[PBE] TiO2 (space group P41212, #92), 4.5 GPa: calculated min. direct gap = 3.464 eV; vs experimental value: TiO2 (anatase, I41/amd) at ambient pressure: smallest direct gap = 3.5 eV
[PBE+D3(BJ)] W3MoS8 (space group Imm2), +0.75% biaxial strain in the (010) plane: calculated min. direct gap = 1.555 eV; vs experimental value: Mo0.25W0.75S2 (alloy, P63/mmc): band gap = 2.27 eV (1 layer, 300 K, scanning tunnelling spectroscopy)
[HSE06@PBE] Cs2N2O3S3 (space group Pm, #6): calculated min. direct gap = 2.371 eV
[PBE0] KLaZr2O6 (space group P4/mmm, #123): calculated min. direct gap = 5.531 eV
[HSE03] Cu2ClI (space group P3m1, #156): calculated min. direct gap = 1.793 eV
[HSE03] orthorhombic LiTiPO5: calculated min. direct gap = 4.989 eV
[WC] Hf3SnS8, sheet (remark: doubtful: the gap is so narrow that the bands may be crossed or inverted): calculated min. direct gap = 0.032 eV
[HSE03] Pb6SnSe7 (space group R-3, #148): calculated min. direct gap = 0.340 eV
[GW (G0W0 from PBE)] MgO (space group F-43m, #216): calculated min. direct gap = 5.996 eV; vs experimental value: MgO (Fm-3m): band gap = 7.6 eV
[PBE+D3(BJ)] In2GaAl2N5 (space group R3m, #160), +2.4% equibiaxial strain in (0001), other strain components zero: calculated min. direct gap = 0.821 eV
[PBEsol] InAl3N4 (space group P3m1, #156), 4 GPa: calculated min. direct gap = 1.443 eV
[HSE06] MoSSe, 2D sheet: calculated min. direct gap = 2.247 eV